DFT results

Crystal, Symmetry, Case, Theory, Remark, Calculated energy gap [eV], experiment
Li6TeO6, "R-3, #148", -, HSE06, -, 5.51, -
K2Cd3SiP4, "P-3m1, #164", -, r²SCAN, -, 0.68, -
LaCu3Ga4O12, "Im-3, #204", -, r²SCAN, -, 1.61, -
ZnGa2SiSb4, I-42m, -, HSE06, -, 1.01, -
Sr2TaN3, "C2/c, #15", -, HSE06, -, 3.51, -
Ca3WO6, P21/c, -, HSE06, -, 4.72, "band gap = 3.6 eV (powder, diffuse reflectance)"
Rb4HgP2, R-3m, -, HSE06, -, 1.39, -
TbCuSi2, "Cmcm, #63", -, r²SCAN, 4f levels left out, 0.00, -
BiZn32Ta15O72, "P3, #143", -, HSE06, -, 3.26, -
TlAgO2, R-3m, -, HSE06, -, 0.35, -
Hg2ZnSe3, "Cc, #9", -, HSE06, -, 0.58, -
ZrTi2O6, "P1, #1", -, HSE06 with spin-orbit coupling, -, 4.38, -
Cs8CaMg3(SeO4)8·24H2O, "P-1, #2", -, HSE06, -, 6.16, -
AgCuAl2Se4, I-42m, -, HSE06, -, 1.76, -
Mg6Bi2PN, "Fm-3m, #225", -, HSE06, -, 0.97, -
La15Ni20BP20O10, "I4/m, #87", nonmagnetic calculation, r²SCAN, -, 0.00, -
Ca8TiGe7O24, "P-1, #2", nonmagnetic calculation, r²SCANh, -, 4.42, -
La3AgGeS7, "P63, #173", -, r²SCANh, -, 2.85, band gap = 2.5 eV (hexagonal)
Ca8ZrTi15O40, "Cm, #8", -, r²SCANh, -, 4.39, -
V4GaN2, Cmcm, -, HSE06, -, 0.00, -
Y3InO6, P1, -, r²SCAN, -, 3.83, "Y1.5In0.5O3 (alloy, Ia-3): band gap = 4.7 eV (film, UV-vis transmission)"
Mg2CdZnS4, "I-42m, #121", -, DD-RSH-CAM with spin-orbit coupling, -, 4.31, -
Ba2GdInSe5, "Cmc21, #36", -, HSE06, -, 2.04, band gap = 2.24 eV (diffuse reflectance)
Bi3GaO6, Cmc21, -, r²SCAN+rVV10, -, 2.47, -